Calculations on K₂Mg₂PBi (space group P4mm) with DFT (r2SCAN) (remark: without LO-TO splitting) yield a highest phonon wavenumber at q = 0 (without LO–TO splitting) of 298 1/cm.
With DFT (PBEsol), we obtain for Zn₄AgHf (space group P4/mmm) an elastic tensor component C33 of 141.3 GPa, an elastic tensor component C44 of 80.70 GPa, an orientationally averaged unscreened plasma frequency of 5.762 eV, a basal-plane Drude plasma energy ħω_p of 6.387 eV, a c-axis Drude plasma frequency of 4.245 eV and a ⟨ρλ⟩ (orientational average) of 11.45 10⁻¹⁶ Ω m².
Calculations on cubic dimagnesium germanide with DFT (r2SCAN) yield an E_form of -0.4 eV atom⁻¹. In the lab, it shows a formation enthalpy of -103 kJ/mol (least negative of the published measurements).
Calculations on In₆PAs₄Sb (space group P3m1) with DFT (PBEsol) yield an atomic volume of 29 Å³ per atom.
With DFT (r2SCAN), we obtain for Al₂InScN₄ (space group C2/m) ((100)-plane biaxial strain: +1.6%) (remark: without LO-TO splitting) a highest phonon wavenumber at q = 0 (without LO–TO splitting) of 654 1/cm.
Calculations on Zn₂BaSi₂ (space group I4/mmm) with DFT (PBEsol) yield a DOS within ~0.2 eV of EF of 0.177 states/eV per atom, an orientationally averaged unscreened plasma frequency of 3.984 eV, a basal-plane Drude plasma energy ħω_p of 4.300 eV, a c-axis Drude plasma frequency of 3.261 eV, a ⟨ρλ⟩ (orientational average) of 25.47 10⁻¹⁶ Ω m² and a ρ0λ within the basal plane of 22.62 10⁻¹⁶ Ω m².
Calculations on Ba3MoO6 (space group R-3) with DFT-LDA (remark: doubtful: it includes the strain energy of another functional's geometry) yield an E_form of -2.9 eV atom⁻¹.
Calculations on Pd₅Rh (space group P4/mmm) ((100)-plane biaxial strain: -3%) with hybrid DFT (HSE06) yield an atomic volume of 14 Å³ per atom.
With GFN1-xTB (tight binding), we obtain for 3R-NbSe2 (space group R3m) (+0.5% biaxial strain in the (0001) plane) (remark: doubtful: it relaxed to a cell whose proportions differ from the given one's by over 8%) a softest optical mode frequency at q = 0 (negative if unstable) of 91.34 1/cm.
With r2SCAN+SOC, we obtain for Ir₃Ni (space group Pm3̄m) a calculated band gap of 0.0 eV.
Calculations on Zn5HgO6 (space group C2/m) with DFT (r2SCAN) yield an E_form of -1.3 eV atom⁻¹.
With DD-RSH-CAM, we obtain for GaZnAsS (space group R3m) ((0001)-plane biaxial strain: +1.5%) a calculated smallest direct gap of 1.986 eV.